We ran MACE-MPA-0 (machine-learned potential) on TiNbAl6 [#12] (+1% biaxial strain parallel to (100)) and found that its volume is 15.7 Å³ per atom. We ran PBE+U on Ba3Ru2CrO9 [P63/mmc] and found that its volume is 13.5 Å³ per atom. We ran PET-OMat-S (machine-learned potential) on Na12Au2CuAgO8 [#38] (-3% biaxial strain parallel to (001)) and found that its volume is 17.5 Å³ per atom. We ran DFT (r2SCAN) on spinel Y2CdS4 [#227] (-0.5% biaxial strain parallel to (001)) and found that its volume is 25.3 Å³ per atom. We ran PET-MAD-S 1.6 (machine-learned potential) on Ta2I [#12] and found that its volume is 21.4 Å³ per atom. We ran TPSS on rock-salt zirconium nitride [#225] (under an applied pressure of 2 GPa) and found that its volume is 12.0 Å³ per atom. In experiments on ZrN (Fm-3m) at ambient pressure, the volume is 11.99 Å³/atom (diffraction). We ran DFT-PBE on InAlO3 [#74] (-1% biaxial strain parallel to (010)) and found that its volume is 10.2 Å³ per atom. When scandium aluminate perovskite [#62] (+1.2% biaxial strain parallel to (001)) is calculated with PET-MAD-S 1.6 (machine-learned potential), the volume is 9.5 Å³ per atom. As measured, unstrained ScAlO3 (Pnma) has a volume of 9.30 Å³/atom (293 K, diffraction).